Computed values

Task: estimate the GGA-PBEsol result for the point defect V_Ga[0] in cubic Li2RhGa intermetallic [#216] (32-atom cell).
Answer: average outward displacement of the defect's nearest neighbors -0.141 Å and max. displacement of host atoms 0.411 Å

Task: estimate the HSE06@PBE result for trigonal ordered In0.5Ga0.5P [#156].
Answer: theoretical lowest direct bandgap 1.352 eV
Measurements on In0.5Ga0.5P (alloy, F-43m) find a band gap of 1.9 eV (298 K, direct, random alloy (disordered Ga/In)).

Q: What does GGA-PBEsol give for orthorhombic ordered Hf0.5Ti0.5GeSi [#22]?
A: The enthalpy of formation is -0.55 eV per atom.

Q: What does PBE+D3(BJ) give for beta-InSe?
A: The theoretical largest energy gap near the Fermi level is 0.412 eV and the theoretical gap between the highest occupied and lowest unoccupied levels is 0.412 eV.
Experimentally, InSe (P63/mmc) has a band gap of 1.34 eV (as the energy of the lowest free exciton, at 17 K, by optical absorption, on a single crystal).

Q: What does r²SCAN give for Si5Ge2CSn2 [Imm2] (remark: doubtful: it includes the strain energy of another functional's geometry)?
A: The ΔE_mix vs. Imm2 Si5Ge3Sn2 and Imm2 Si5C3Sn2 is -3.022 meV atom⁻¹.

Q: What does GGA-PBE give for the trigonal GeSi5(11-20) surface [#156] (5.8 Å film, hydrogen-capped)?
A: The theoretical energy band gap is 1.55 eV.

Task: estimate the GGA-PBEsol result for the alpha-quartz SiO2(0001) surface [#152] (5.5 Å film).
Answer: EA 4.77 eV
In the lab, SiO2 (amorphous) shows an electron affinity of 0.9 eV (298 K).

Q: What does WC give for the point defect O_i[0] in monoclinic ordered InAs0.8Sb0.2 [#8] (30-atom cell, from the pure elements) (remark: doubtful: it includes the strain energy of another functional's geometry)?
A: The E_form is -0.67 eV.

Q: What does GGA-PBE give for hexagonal Hf3Ru3BiAsP [#174]?
A: The enthalpy of formation is -0.61 eV per atom.

Q: What does GGA-PBE give for a neutral Ge vacancy (next to 4 Si) in Ge2Si3 [Cm] (30-atom cell) (remark: doubtful)?
A: The M_tot per cell is 0.441 μ_B and the maximum site-projected spin moment is 0.070 μ_B.

Task: estimate the PET-MAD-S 1.6 (machine-learned potential) result for a free-standing 2D crystal of ordered TiS0.5Te1.25Se0.25 (remark: doubtful: the cell and its end members may not have kept one structure).
Answer: E_mix (reference: Ti2SSe3 and Ti2STe3 sheets of the same type) -1.849 meV atom⁻¹

Q: What does DFT-LDA give for a film with its surfaces parallel to the (110) planes of indium antimonide (InSb) (about 14 Å thick, with As for the outermost Sb)?
A: The EA is 4.39 eV.

Q: What does GGA-PBEsol give for the point defect F_O (2-fold site) in tetragonal HfSnGe2O8 [#82] (12.5% F)?
A: The lattice parameter a is 4.935 Å, the cell parameter along the c axis is 10.94 Å, the mean shortest interatomic distance from the doping site is 2.079 Å and the ΔV/V (per-atom volumes) is 7.178 %.

Q: What does GGA-PBE give for a (110) film of MgIn (about 9 Å thick ({100} on the underlying cubic axes))?
A: The theoretical energy band gap is 0.00 eV.

Task: estimate the GGA-PBEsol result for the (110) facet of orthorhombic tantalum oxide (Ta2O5) [#65] (3.7 Å film).
Answer: valence band maximum below the vacuum level 6.80 eV

Q: What does r²SCAN give for the tetragonal ordered Sn0.5Ge0.5O2(100) surface [#119] (7.8 Å film)?
A: The γ_surf is 0.97 J m⁻².